Calculated properties

Formula & Symmetry & System & Functional & Remark & Result & measured \\
\hline
CuIn2 & Pnma, no. 62 & spin polarisation off & r2SCAN & - & density 8.09 g/cm³; cohesive energy 2.85 eV/atom; states at Fermi level 0.355 per eV per atom & - \\
ZrTiGe2N5 & Cmcm & - & r2SCAN & - & density 6.42 g/cm³; energy above competing phases 322 meV/atom; cohesive energy 5.34 eV/atom; states at Fermi level 0.15 per eV per atom & - \\
CaCu2ZnO4 & P4_2/mmc, no. 131 & - & r2SCAN & - & formation energy -1.52 eV/atom & - \\
Sr4MgPdSi2 & I4/mcm, no. 140 & - & r2SCAN & - & formation energy -0.47 eV/atom & - \\
MgTaO3 & P2_1/c, no. 14 & - & r2SCAN & - & density 7.65 g/cm³; energy above competing phases 36 meV/atom; cohesive energy 6.59 eV/atom & - \\
CO2 & Pbcn, no. 60 & - & HSE06 & - & calculated band gap 8.42 eV & - \\
V2AlAs3 & Amm2, no. 38 & - & r2SCAN+rVV10 & - & volume 18.5 Å³/atom & - \\
Cs3Fe3Ru4O16 & P-43m, no. 215 & - & r2SCAN+U, by a search for non-collinear orders & - & net moment with spins free to turn 3.00 μB per formula unit & - \\
MnBr2 & P-3m1, no. 164 & - & r2SCAN+U+rVV10 & - & volume 26.9 Å³/atom & - \\
NbF4 & C2/m & - & r2SCAN+rVV10 & - & formation energy -3.27 eV/atom & - \\
CuMoS2 & P2_1/c, no. 14 & - & r2SCAN+rVV10 & - & formation energy -0.67 eV/atom & - \\
NaSbO3 & I4_1, no. 80 & (120)-oriented surface & r2SCAN & perhaps lowered by a distortion & surface energy 0.59 J/m2 & - \\
PtSe & P4_2/mmc, no. 131 & (103)-oriented surface & r2SCAN & perhaps lowered by a distortion & surface energy 0.93 J/m2 & - \\
HfAlC & P4/nmm, no. 129 & - & r2SCAN & - & volume 13.7 Å³/atom & - \\
Ag2Cu2O2(SeO3) & P-1, no. 2 & - & r2SCAN+rVV10 & - & largest atomic moment 0.58 μB; magnetisation 0.00 T; lead of parallel spins over the best other order -74 meV per magnetic atom & - \\
VMo2S4 & C2/m & - & r2SCAN & - & volume 16.5 Å³/atom & volume = 16.03 Å³/atom (diffraction) \\
Sr3ZrSe5 & C2/m, no. 12 & - & r2SCAN+rVV10 & - & volume 31.5 Å³/atom & - \\
Al2IrO6 & P-31c, no. 163 & - & r2SCAN & - & calculated band gap 0.31 eV & - \\
Mn2Fe3Ge3 & Cmcm, no. 63 & (010)-oriented surface & r2SCAN & - & work function 4.59 eV & - \\
WBi & P4/nmm, no. 129 & - & r2SCAN+rVV10 & - & formation energy 0.06 eV/atom & - \\
FeIn2Se3S & P4_1, no. 76 & - & HSE06+D3 & - & largest atomic moment 3.52 μB; magnetisation 0.00 T & - \\
Ba2SmMgN3 & Pnma, no. 62 & - & r2SCAN & - & density 6.05 g/cm³ & - \\
MgCN2 & R-3m, no. 166 & - & r2SCAN, of the electrons alone, at long wavelengths & - & refractive index 1.794; birefringence 0.508 & - \\
Sr2AlRu2VO10 & C2, no. 5 & - & a test of r2SCAN's magnetic order (no splitting calculated) & - & mean altermagnetic splitting in HSE06 0.000 eV & - \\
Rb2PbCl6 & Fm-3m, no. 225 & - & HSEsol & - & calculated least direct gap 2.57 eV; calculated band gap with spin-orbit coupling 2.57 eV; density 3.67 g/cm³; energy above competing phases -42 meV/atom & - \\
La3Ag3Al2 & P4/mmm, no. 123 & - & r2SCAN & - & density 6.62 g/cm³; energy above competing phases 144 meV/atom; cohesive energy 3.70 eV/atom; states at Fermi level 0.41 per eV per atom & - \\
Al6B & R-3m, no. 166 & - & r2SCAN & - & volume 14.6 Å³/atom & - \\
Au4ZrO4 & P2_1, no. 4 & - & r2SCAN & - & formation energy -1.21 eV/atom & - \\
alpha-KNO3 & - & - & r2SCAN+rVV10 & - & shear modulus 10 GPa; Young's modulus 27 GPa & shear modulus = 7.17 GPa, Young's modulus = 18.9 GPa \\
Ca6Cu5PS7 & P6_3/mmc, no. 194 & - & r2SCAN & - & formation energy -1.58 eV/atom & - \\
Sr2HfZn & P4/nmm & - & r2SCAN & - & volume 36.1 Å³/atom & - \\
MnGaAlTe4 & P-1, no. 2 & - & r2SCAN+rVV10 & - & density 4.91 g/cm³; energy above competing phases 72 meV/atom; cohesive energy 3.32 eV/atom & - \\